Computed values

The (110) surface of D03 Fe3Ga (8.0 Å thick) was studied in GGA-PBEsol, where its surface energy γ equals 2.24 J m-2. A sheet of Tl2O (R-3m) (2 layers) was studied in PBE+D3(BJ), where its energy of cleavage equals 0.41 J m-2. Within PW91, the (010) surface of calcium orthostannate (Pbam) (14.5 Å thick) is found to have an E_vac − E_CBM of 2.35 eV. Within RPBE, a freestanding sheet of ordered TaVTe0.5Se3.5 is found to have a mean density of states in a window of roughly ±0.4 eV centred on EF of 0.493 states/eV per atom, a spin polarization near the Fermi level of 24.77 % and a maximum local spin moment of 1.374 μB. zinc-blende HgSe (F-43m) was studied in GGA-PBEsol, where its cell parameter a equals 6.133 Å. Experiment gives it a = 6.08 Å. A neutral S-on-Pt antisite (site 3 of 3) in SnPt3S4Se4 (P2/m) (24-atom cell) was studied in rVV10, where its mean outward relaxation of the nearest neighbours around the defect equals 0.095 Å and its max. displacement of host atoms equals 0.101 Å. Within LAK, the (110) surface of aluminum tantalate (I41md) (6.9 Å thick) is found to have an E_vac − E_CBM of 4.31 eV. Within HSE, the (010) surface of Al3PAsSb (Imm2) (4.1 Å thick) is found to have a calculated minimum direct band gap of 2.143 eV.